First-principles data

Zr2TiSe3Te3 in P3m1 (at 3 GPa) was studied in HSE06+D3(BJ), where its density of states within about 0.2 eV of the Fermi level equals 0.169 states/eV per atom. Within r2SCAN, tetragonal Hf4N4Nb in I4/m (pressure: 10 GPa) is found to have a density of states within about 0.2 eV of the Fermi level of 0.288 states/eV per atom. NiPtBi3 in P21/m (at 4 GPa) was studied in PBEsol, where its density of states within about 0.2 eV of the Fermi level equals 0.471 states/eV per atom. orthorhombic AuCu4Rh in Pmmm (-3% (001) biaxial strain) was studied in PBEsol, where its density of states within about 0.2 eV of the Fermi level equals 0.684 states/eV per atom, its energy relative to the unstrained cell equals 12.28 meV/atom and its mean in-plane stress, positive in tension equals -4.912 GPa. rhombohedral Ga5N3P2 in R3m (+3% (0001) biaxial strain) was studied in r2SCAN, where its density of states within about 0.2 eV of the Fermi level equals 0.040 states/eV per atom, its energy relative to the unstrained cell equals 20.61 meV/atom and its mean in-plane stress, positive in tension equals 7.168 GPa. Within HSE06, hexagonal Ag3Ni2Y3 in P-62m (+2% (0001) biaxial strain) (remark: doubtful: the average over energy may be far from the value at the Fermi level itself, and can even change the other way) is found to have a density of states within about 0.2 eV of the Fermi level of 0.574 states/eV per atom. Within r2SCAN, tetragonal Al5Fe4Pd in P4/mmm is found to have a density of states within about 0.2 eV of the Fermi level of 0.716 states/eV per atom, a spin polarisation near the Fermi level of -54.51 % and a largest spin moment on one atom of 1.791 μB. Within MS0, tetragonal CdSn4Te5 in I4 is found to have a density of states within about 0.2 eV of the Fermi level of 0.123 states/eV per atom. tetragonal AlIn2Mn5 in I4/mmm was studied in rVV10, where its density of states within about 0.2 eV of the Fermi level equals 0.749 states/eV per atom, its spin polarisation near the Fermi level equals -17.82 %, its shear modulus (Hill average) equals 60.67 GPa, its Young's modulus (Hill average) equals 156.2 GPa, its elastic constant C11 equals 193.8 GPa and its elastic constant C12 equals 91.45 GPa. Within MS-PBEl, Ta4Pt5Pd in P4/mmm (+3% uniaxial strain along [100]) is found to have a density of states within about 0.2 eV of the Fermi level of 0.696 states/eV per atom. Within rev-vdW-DF2, monoclinic Mo2S6Ti in Cm (-2% (100) biaxial strain) is found to have a density of states within about 0.2 eV of the Fermi level of 0.452 states/eV per atom, an energy relative to the unstrained cell of 6.652 meV/atom and a mean in-plane stress, positive in tension of -2.927 GPa. PdAgSn6 in P-1 was studied in HSE06, where its density of states within about 0.2 eV of the Fermi level equals 0.363 states/eV per atom. Within SCAN, cubic tetracobalt nitride (Co4N) in Pm-3m (uniaxial strain ∥ [001]: +1%) is found to have a density of states within about 0.2 eV of the Fermi level of 0.960 states/eV per atom, a spin polarisation near the Fermi level of -78.04 % and a largest spin moment on one atom of 2.053 μB. In experiments on Co4N (Pm-3m), the ordered moment is 1.43 μB (film, for Co, 300 K, XMCD). Within PBEsol, orthorhombic AgAl2Cu2Pt3 in Pmmm is found to have a density of states within about 0.2 eV of the Fermi level of 0.236 states/eV per atom, a shear modulus (Hill average) of 77.80 GPa, a Young's modulus (Hill average) of 205.9 GPa, a Poisson's ratio (Hill average) of 0.324, a longitudinal speed of sound in a polycrystal of 4.776 km/s and a transverse speed of sound in a polycrystal of 2.439 km/s. monoclinic Mg2Ni2Si3 in C2/m (+2% axial strain along [100] at fixed cross-section) was studied in r2SCAN, where its density of states within about 0.2 eV of the Fermi level equals 0.284 states/eV per atom, its energy relative to the unstrained cell equals 3.258 meV/atom and its uniaxial stress, positive in tension equals 3.746 GPa. orthorhombic ordered Sc2SSe0.5Te1.5 in Imm2 was studied in PBEsol, where its density of states within about 0.2 eV of the Fermi level equals 0.489 states/eV per atom.